Computed values

According to PBEsol, KO6PbTa2 (Fm-3m) (uniaxial [110] strain of -2%) has a calculated VBM–CBM gap of 0.00 eV. At the HSE06 level, N2Se2Sr5 (C2/m) (at 8 GPa) shows a calculated VBM–CBM gap of 1.80 eV. When unstrained PbFe0.5Nb0.5O3 (perovskite, Cm) is measured, the band gap is 2.67 eV (ceramic). According to PBEsol, Pb2FeNbO6 (Fm-3m) (+0.8% uniaxial strain along [110]) (remark: not the ground state) has a calculated VBM–CBM gap of 0.00 eV. According to HSE06, NaPbSb (P6_3mc) (remark: doubtful: the gap is so narrow that the bands may be crossed or inverted) has a calculated VBM–CBM gap of 0.12 eV.